{"compound": "Al3AgNi2", "space_group": "No. 123", "method": "r2SCAN", "lattice parameter along the a axis [Å]": 2.871, "c-axis length [Å]": 9.598, "mass per unit volume [g/cm3]": 6.426, "average distance from each atom to its closest neighbor [Å]": 2.527, "shortest nearest-neighbor distance [Å]": 2.461}
{"compound": "monoclinic Pt3Si", "system": "Mn(Si) defect, on 1 of 8 sublattice sites", "method": "r2SCAN", "lattice parameter along the a axis [Å]": 7.770, "lattice constant b [Å]": 7.820, "c-axis length [Å]": 5.423, "mean dopant–neighbour distance over the 6 closest atoms [Å]": 2.591, "ΔV_atom/V_atom [%]": 0.115}
{"compound": "NiErC2", "space_group": "No. 38", "method": "PBEsol", "lattice parameter along the a axis [Å]": 3.510, "lattice constant b [Å]": 4.478, "c-axis length [Å]": 5.943, "measured": "a = 3.516, b = 4.492, c = 6.014 Å (polycrystal, 295 K, powder XRD, on the paper's own axes)"}
{"compound": "MnGa4", "space_group": "R-3m", "system": "Cr substituting for Mn, 1 in 6", "method": "PBEsol", "lattice parameter along the a axis [Å]": 7.814, "c-axis length [Å]": 4.782, "mean dopant–neighbour distance over the 8 closest atoms [Å]": 2.399, "ΔV_atom/V_atom [%]": 0.393}
{"compound": "Pt2Si", "space_group": "I4/mmm", "method": "r2SCAN", "lattice parameter along the a axis [Å]": 3.944, "c-axis length [Å]": 5.959, "measured": "a = 3.93, c = 5.92 Å (ZrH2 type)"}
{"compound": "AlIn5As2Sb4", "space_group": "No. 25", "method": "PBEsol", "lattice parameter along the a axis [Å]": 5.485, "lattice constant b [Å]": 5.799, "c-axis length [Å]": 9.261}
{"compound": "Sn2SrBaN4", "space_group": "No. 82", "method": "r2SCAN", "lattice parameter along the a axis [Å]": 6.032, "c-axis length [Å]": 7.850, "mass per unit volume [g/cm3]": 6.028, "average distance from each atom to its closest neighbor [Å]": 2.227, "mean Sn–neighbor distance (4 nearest neighbors) [Å]": 2.083}
{"compound": "CdGeP2 chalcopyrite", "system": "Ta(Ge) defect, on 1 of 8 sublattice sites", "method": "HSE06", "lattice parameter along the a axis [Å]": 5.763, "c-axis length [Å]": 10.95, "mean dopant–neighbour distance over the 4 closest atoms [Å]": 2.399, "ΔV_atom/V_atom [%]": 0.986}
{"compound": "CdHg4Se4Te", "space_group": "No. 44", "method": "r2SCAN", "lattice parameter along the a axis [Å]": 4.441, "lattice constant b [Å]": 4.446, "c-axis length [Å]": 31.11, "mass per unit volume [g/cm3]": 7.343, "average distance from each atom to its closest neighbor [Å]": 2.697, "mean Cd–neighbor distance (4 nearest neighbors) [Å]": 2.743}
{"compound": "SnPtLaLi", "space_group": "No. 216", "system": "Ag(Pt) defect, on 1 of 8 sublattice sites", "method": "r2SCAN", "lattice parameter along the a axis [Å]": 6.971, "mean dopant–neighbour distance over the 8 closest atoms [Å]": 3.050, "ΔV_atom/V_atom [%]": 1.082}
{"compound": "Ga2Ca2O5", "space_group": "No. 46", "system": "Br(O) defect (6-fold site), on 1 of 20 sublattice sites", "method": "r2SCAN", "lattice parameter along the a axis [Å]": 14.66, "lattice constant b [Å]": 6.106, "c-axis length [Å]": 5.425, "ΔV_atom/V_atom [%]": 11.61}
{"compound": "nevskite (BiSe)", "space_group": "No. 164", "system": "Cd(Bi) defect (site 2 of 3), on 1 of 18 sublattice sites", "method": "r2SCAN+D3(BJ)", "lattice parameter along the a axis [Å]": 4.174, "c-axis length [Å]": 23.45, "mean dopant–neighbour distance over the 6 closest atoms [Å]": 2.881, "ΔV_atom/V_atom [%]": -1.599}